Computed values

PW91 gives NaNbS2 (P63/mmc) (-3.6% biaxial strain in the (10-10) plane) an atomic volume of 17 Å³/atom. In experiments on unstrained NaNbS2 (P63/mmc), the volume is 17.81 Å³/atom (diffraction).
PBE predicts that Al2 Co1 Pt1 (#123) (at p = 6 GPa) has an atomic volume of 13 Å³/atom.
PET-MAD-S 1.6 (machine-learned potential) predicts that Hg1 Se1 Te1 Zn1 (#156) (keeping the CdZnSeTe lattice) has a lowest q = 0 optical phonon frequency ν_opt (minus sign if imaginary) of 31.55 1/cm.
PBEsol gives Al1 Na1 Si1 (#129) (under biaxial strain of +2.25% in the (001) plane, other dimensions fixed) a density of states N(E) averaged over approximately E_F ± 0.2 eV of 0.138 states/eV per atom, an energy relative to the unstrained structure of 6.332 meV atom⁻¹ and a half-trace of the in-plane stress tensor (compression negative) of 2.408 GPa.
PBE predicts that Al4 Ce1 Y1 (#216) has an atomic volume of 21 Å³/atom.
PBE predicts that a sheet of GeSSe (+2.4% uniaxial strain in its plane, at right angles to a shortest lattice vector, other dimensions held) has a lowest q = 0 optical phonon frequency ν_opt (minus sign if imaginary) of 124.2 1/cm.
PBEsol predicts that ordered Mg₀.₅Hg₀.₅O (#156) (remark: doubtful) has a transverse acoustic velocity v_T in polycrystalline form of 1.482 km s⁻¹ and a Debye temperature (elastic) of 206.4 K.
PBE gives ordered Cd₀.₅Zn₀.₅Te (#160) (at p = 1 GPa) a computed electronic band gap of 0.7 eV.